{"formula": "h-magnesium monoxide", "case": "started as wurtzite", "xc": "SevenNet-l3i5 (machine-learned potential)", "mean atomic volume [Å³ per atom]": 11.4, "experiment": "MgO (Fm-3m): volume = 9.34 Å³/atom (diffraction)"}
{"formula": "ordered Ga0.75Al0.25N", "sg": "P3m1", "xc": "DFT-r2SCAN", "mean atomic volume [Å³ per atom]": 11.2}